Computed values

Bi4SeS2 (R-3m, no. 166)
functional: rev-vdW-DF2
net spin moment: 0.00 μ_B/atom

HfTiO4 (P21212, no. 18)
functional: HSE
calculated energy band gap: 4.38 eV
experiment: HfTiO4 (orthorhombic, Pbcn): optical gap = 3.42 eV (film, as deposited, indirect allowed transition, XPS Hf:Ti 0.48:0.52, optical absorption)

In3GaSb4 (P-43m, no. 215)
functional: Boltzmann equation in r2SCAN+rVV10
wave-like tunneling fraction of the lattice thermal conductivity at 300 K from the Boltzmann transport equation with r2SCAN: 0.94 %
lattice thermal conductivity anisotropy ratio κ_max/κ_min at 300 K (BTE, r2SCAN): 1.00
300 K lattice thermal conductivity (LTC) in the lowest-κ direction from r2SCAN Boltzmann transport calculations: 11.78 W/mK
average relative linewidth ⟨Γ/ω⟩ at 300 K from the r2SCAN phonon Boltzmann equation: 0.83 %
average κ_lat (r2SCAN+vdW, 300 K): 11.8 W/mK

GaGe2Sb (I-42d), temperature: 300
functional: Boltzmann equation in PBEsol
PBEsol-BTE average phonon linewidth normalized by frequency at 300 K: 0.73 %
κC/(κP + κC) at T = 300 K (PBEsol phonon BTE): 1.34 %

Ag5Au4Sn (P-1)
functional: r2SCAN, with independent particles
extinction coefficient k of the film at 193 nm: 1.35
film RI at 193 nm: 1.30

Sc2SnTe4 (C2/m, no. 12)
functional: r²SCAN
electron-phonon coupling strength calculated with r2SCAN for 0.1 added electrons per atom: 0.29
logarithmic average phonon frequency ω_log at a doping of 0.1 electrons per atom in r2SCAN: 10.3 meV
superconducting Tc from an anisotropic r2SCAN calculation with 0.1 extra electrons/atom: 0.0 K
superconducting critical temperature Tc with 0.1 added electrons per atom in r2SCAN: 0.0 K

LiBeAs (P4/nmm, no. 129)
functional: r2SCAN+rVV10
heat of formation: -0.58 eV atom⁻¹

RbSmS2 (R-3m, no. 166)
functional: r2SCAN+rVV10
calculated density: 4.42 g cm⁻³
decomposition energy (negative if stable): -173 meV per atom

Zn4O3Te (I-42m, no. 121)
functional: an optimally tuned hybrid (PBE-based, with a spin-orbit correction)
offset of the lowest direct gap above the band gap, calculated with the optimally tuned hybrid: 0.10 eV

BaCu2V2O8 (I-42d)
functional: r2SCAN+U
heat of formation: -2.14 eV atom⁻¹

Sm2Ge2O7 (C2/m, no. 12), wavelength: 193, thickness: 2000, diameter: 50, bias: 4.5, gap: HSE06, bands: semilocal, shift: -1.5
functional: a photodiode's simulation (drift-diffusion from r2SCAN and HSE06, with an input set by hand)
remark: with an input set by hand
photodiode f_3dB: 2.11 GHz
photodiode quantum efficiency (QE) at 193 nm: 100 %
product of 3 dB bandwidth and QE: 2.11 GHz
saturation photocurrent density: 206.9 A/cm²

high-temperature LaBO3, (10-1) surface plane
functional: r2SCAN+rVV10
surface energy γ: 0.94 J m-2

PbSb2Te4 (R-3m)
functional: rev-vdW-DF2
net spin moment: 0.00 μ_B/atom

Pd5Se2 (C2/c, no. 15)
functional: GGA-PBEsol
minimum eigenvalue of the electron-phonon resistivity tensor ρe-ph at 300 K: 91.10 μΩ-cm
electrical resistivity anisotropy ratio (max/min): 1.14
Ziman resistivity ρe-ph at T = 77 K: 19.79 μΩ-cm
temperature coefficient of resistivity (TCR) due to electron-phonon scattering at 300 K: 0.346 % per K
Drude relaxation time at 300 K: 7.2 fs
PBEsol plasma energy: 2.64 eV

breithauptite (NiSb) (P63/mmc)
functional: r²SCAN
heat of formation: -0.26 eV atom⁻¹
experiment: formation enthalpy = -70.6 kJ/mol, or -0.366 eV per atom (give or take 0.019, at 298 K, by direct synthesis calorimetry)

fcc Ir (Fm-3m, no. 225)
functional: r²SCAN
calculated density: 22.47 g cm⁻³
decomposition energy (negative if stable): 0 meV per atom
cohesive energy of the solid: 7.12 eV atom⁻¹
density of states at the Fermi level: 0.87 per eV per atom
experiment: density = 22.5 g/cm³ (cubic), cohesive energy = 690 kJ/mol (enthalpy of atomisation at 298 K)